tetragonal Fe1 Ga3 (P4<sub>2</sub>/mnm, tetragonal) by vdW-DF2 → volume per atom 17.9 A^3/atom; vs experiment: volume = 16.07 Å³/atom (diffraction)
tetragonal U<sub>3</sub>Si by r2SCANh → cell parameter a 6.062 Å, c 8.426 Å; vs experiment: a = 6.03, c = 8.696 Å (δ, phase stable below 765 C)
FeSi-type PtAl by SCAN → cell parameter a 4.841 Å; vs experiment: a = 4.863 Å (FeSi type, powder XRD with LaB6 standard)
C15 CaAl<sub>2</sub> (Fd-3m, cubic) by SCAN → formation energy -0.34 eV/atom; vs experiment: formation enthalpy = -0.346 eV/atom
tetragonal CsO<sub>2</sub> by PBE → formation energy -0.87 eV/atom; vs experiment: formation enthalpy = -286.2 kJ/mol (single crystal, 298 K)
monoclinic Cu1 Ga3 K2 Se6 (C2/c, monoclinic) by PBEsol → cell parameter a 10.974 Å, b-axis lattice constant 10.996 Å, c 20.752 Å, lattice parameter β 97.66 °
diamond cubic Si (Fd-3m) by r2SCAN+D4 → rigidity modulus μ of the isotropic aggregate 68.9 GPa, polycrystalline Young's modulus E 168 GPa, Poisson's ratio (polycrystalline average) 0.216, C<sub>11</sub> 169 GPa, C<sub>12</sub> 62.9 GPa, C<sub>13</sub> 62.9 GPa; vs experiment: shear modulus = 66.2 GPa, Young's modulus = 162 GPa, Poisson's ratio = 0.27 (298 K), C11 = 165.64 GPa (diamond, single crystal), C12 = 64 GPa (cubic, single crystal, 298 K), C13 = 67.4 GPa (single crystal, sample axes, axes 1 and 2 not cube axes, laser ultrasonics group velocity)
KYbW2O8 (C2/c) by vdW-DF3-opt2 → formation energy -2.60 eV/atom
gamma-CuI (F-43m, cubic) by HSE06+D3 → T<sub>Debye</sub> 175 K; vs experiment: Debye temperature = 181 K (zincblende)
cubic Al20 La1 V2 (Fd-3m, cubic) by LDA → volume per atom 16.1 A^3/atom; vs experiment: volume = 16.99 Å³/atom (293 K, diffraction)
orthorhombic Cd1 Cs1 Se3 Y1 (Cmcm, orthorhombic) by r2SCAN0 → formation energy -1.71 eV/atom
orthorhombic K1 O3 V1 (Pbcm, orthorhombic) by PBE → high-frequency relative permittivity 3.16